| Formula | Symmetry | Case | Method | Remark | Calculated band gap Eg [eV] | expt. |
|---|---|---|---|---|---|---|
| As1 Nb1 | I41md | (100) facet, t_film = 5.2 Å | HSE03 | doubtful: the step to a band edge, which was taken from another method's bands, may not hold here | 0.00 | bulk As1 Nb1 (I41md): band gap 0 eV (metallic, no gap) |
| zinc-blende AlP | F-43m | - | PBEsol | - | 1.49 | band gap 2.42 eV (298 K) |
| hcp Ag | - | (0001) facet, t_film = 21.1 Å | LDA | - | 0.00 | bulk Ag (Fm-3m): band gap 0 eV (a metal, no gap) |
| In2 S1 Se1 | R3m | 2D sheet, 2 monolayers | LDA | - | 0.95 | - |
| 1T-TiSe2 | - | 2D sheet, 3 monolayers | PBE+D2 | - | 0.00 | TiSe2 (normal phase, 2 trilayers, P-3m1): band gap 0.05 eV (few layers, film, 2 layers, 300 K, ARPES lineshape fitting) |
| chalcopyrite CuGaS2 | I-42d | (110) facet, t_film = 3.8 Å | PBE | - | 2.06 | bulk CuGaS2 (chalcopyrite, I-42d): band gap 2.4 eV (300 K) |
| Al1 Ga3 N4 | Pm | - | HSE06 | - | 3.76 | Al1 Ga3 N4 (alloy, P63mc): band gap 3.95 eV (film, 106 nm, 300 K, spectroscopic ellipsometry) |
| diamond-cubic Ge | Fd-3m | (111) surface, 16.4 Å film, hydrogen-capped | PBE | - | 0.43 | - |
| Ag1 In2 K1 Se4 | I-4 | - | PBE0 | - | 1.84 | - |
| Cd2 O4 Pb1 | Fd-3m | - | LDA | - | 0.00 | Cd2 O4 Pb1 (amorphous): optical gap 1.8 eV |
| ThOs2Si2 | I4/mmm | - | PBEsol | - | 0.00 | - |
| wurtzite HgTe | P63mc | (10-10) facet, t_film = 4.0 Å | r2SCAN | - | 1.16 | bulk HgTe (F-43m): band gap 0 eV (a semimetal, at an unstated temperature) |
| Al5 Ga1 N6 | P31m | (10-10) facet, t_film = 9.4 Å | HSE06@PBE | - | 4.12 | - |
| 4H-SiC | P63mc | (10-10) surface, 5.3 Å film, hydrogen-capped | HSE06@PBE | - | 4.23 | bulk SiC (4H, P63mc): band gap 3.23 eV (indirect) |
| Al1 Ga3 O6 | R3 | - | PBE0@PBE | - | 5.86 | Al0.5Ga1.5O3 (alloy, monoclinic beta, C2/m): band gap 5.15 eV (film, XPS energy loss onset) |
| Co4 Pd3 | - | (100)-oriented film, approx. thickness: 10 Å, orientation: {211} (parent cubic basis), substitution: Pt for outermost Pd | r²SCAN+rVV10 | - | 0.00 | - |
| Ga2 S1 Se1 | Pmn21 | - | PBEsol+D3(BJ) | - | 1.47 | - |
| Au2 O4 S1 | Fddd | 2D sheet, 1L | PBE+D3(BJ) | - | 1.70 | - |
| TaNbV2Se10 | Cm | - | r²SCAN+rVV10 | - | 0.34 | - |
| Al3 Cu2 | P-3m1 | (0001) facet, t_film = 15.2 Å | PBE | - | 0.00 | - |
| Al2 Ga1 In1 O6 | R3 | - | HSE06@PBE | - | 4.93 | - |
| O6 Sr1 Te2 | Cmcm | - | r2SCAN | - | 2.57 | - |
| As2 Hg1 Na1 Sb2 Sc3 | Cmm2 | - | PBE0 | - | 1.46 | - |
| Ru5 Si3 | Pbam | (100) facet, t_film = 5.2 Å | LDA | - | 0.00 | - |
| CuAu-ordered InGaP2 | - | - | PBEsol | - | 0.91 | Ga0.5In0.5P (alloy, F-43m): band gap 1.98 eV |
| rock-salt PbS | - | (110) facet, t_film = 8.5 Å | HSE06 | - | 2.09 | bulk PbS (Fm-3m): band gap 0.41 eV (direct) |
| Al1 Ga1 Lu2 O6 | R3 | - | r2SCAN | - | 5.19 | - |
| Ba1 Ca1 O6 Zr2 | I-42m | - | PBE0@PBE | - | 6.28 | - |
| SiO2 | Pna21 | (010) surface, 14.1 Å film | HSE06@PBE | - | 5.68 | bulk SiO2 (phase not stated): band gap 9.0 eV (indirect) |
| Br2 Nb1 S1 Se1 | Cm | - | HSE06 | - | 2.00 | - |
| N2 O1 Si1 Ti1 | Cc | - | r²SCAN+rVV10 | - | 2.83 | - |
| Pb3 Zn1 | Pm-3m | - | PBE | - | 0.00 | - |